r²SCAN+U predicts that brannerite-type ZnV2O6 in C2/m has a compression modulus of 62 GPa. As measured, it has a bulk modulus of 129 GPa (monoclinic ambient phase, 300 K, high-pressure synchrotron powder XRD).